1. ScAlCO [R-3m]: r2SCAN+D4 density 3.60 g/cm³, energy above competing phases 15 meV/atom
2. BeS2Zn [I-42d, no. 122]: PBE volume 17.1 Å³ per atom
3. F6Hg2Sn [C2/m, no. 12]: PBE volume 20.6 Å³ per atom
4. Cu2Y [P6/mmm, no. 191]: r2SCAN volume 18.2 Å³ per atom [measured: Cu2Y (Imma): volume 18.07 Å³/atom (diffraction)]
5. K2Be5C3N8 [Pmm2], compare: mixture: PBE band gap in PBE 2.04 eV
6. Bi2CaF8 [I4/mmm, no. 139]: HSE06 theoretical band gap 5.13 eV
7. PuPtAu [Imma]: PBE volume 20.3 Å³ per atom
8. simple cubic Bi: r2SCAN+rVV10 density 10.27 g/cm³, energy above competing phases 53 meV/atom, cohesive energy 2.49 eV/atom, states at Fermi level 0.53 per eV per atom [measured: Bi (R-3m): density 9.7 g/cm³, cohesive energy 207.1 kJ/mol (sublimation enthalpy at 298 K)]
9. CoHTi [Pmma, no. 51]: r2SCAN bulk modulus 167 GPa
10. Cl6CoNiRb2 [P4/mmm, no. 123], transition: Néel: r2SCAN+U+rVV10 fit to orders, Monte Carlo Néel temperature by the fit to orders 272 K
11. CoO8Pt3Tl [R-3m, no. 166]: r2SCAN+rVV10 net magnetic moment 0.00 μB per atom
12. MnBe2 [Fd-3m], no spin: r2SCAN formation energy -0.09 eV per atom